DFT results

| formula | symmetry | system | theory | remark | result | experiment |
|---|---|---|---|---|---|---|
| HfTiPb₂O₆ | Pmm2 | - | GGA-PBE | doubtful | hole mass (harmonic mean over directions) 0.565 m_e | - |
| TlPbI3 | Pm-3m | - | rVV10 | - | volume 49.7 Å³/atom | TlPbI3 (Cmcm): volume = 40.81 Å³/atom (diffraction) |
| Zn₅CdMg₂Se₈ | R3m | - | GGA-PBEsol | - | hole mass (harmonic mean over directions) 0.434 m_e | - |
| Fe₂LiNaP₂ | P4mm | - | MACE-MPA-0 (machine-learned potential) | - | lowest optical phonon at the zone centre (negative if imaginary) 166.9 cm⁻¹ | - |
| AgRb₅Te₃ | P6̄2m | - | r²SCAN | - | volume 49.2 Å³/atom | - |
| W₂CoTa | F4̄3m | - | LDA | not the ground state | magnetic moment 0.32 μB/atom | - |
| zinc oxide | P4/mmm | +1.2% biaxial strain in the (001) plane | rVV10 | - | volume 14.8 Å³/atom | unstrained ZnO (P63mc): volume = 11.80 Å³/atom (diffraction) |
| GaIn₃Se₄ | P3m1 | +1.5% uniaxial strain along [1-100], other dimensions held | PBE+D3(BJ) | - | mean distance to the nearest neighbour 2.622 Å; shortest distance from Ga to its first shell of neighbours 2.544 Å; longest distance from Ga to its first shell of neighbours 2.631 Å | - |
| SnNbS₄ | P3̄m1 | - | LDA | - | volume 19.6 Å³/atom | - |
| PbCdTe₂ | P3m1 | - | B3LYP | - | calculated band gap 1.73 eV | - |
| LuAgSe2 | P212121 | +1.2% uniaxial strain along [100] | PET-OMat-S (machine-learned potential) | - | volume 24.3 Å³/atom | - |
| ZrSSe | P3m1 | - | PBE+D3(BJ) | - | density 4.878 g/cm³; mean distance to the nearest neighbour 2.595 Å; lattice constant a 3.681 Å; lattice constant c 5.867 Å; mean distance from the Zr site to its 6 nearest neighbours 2.618 Å | - |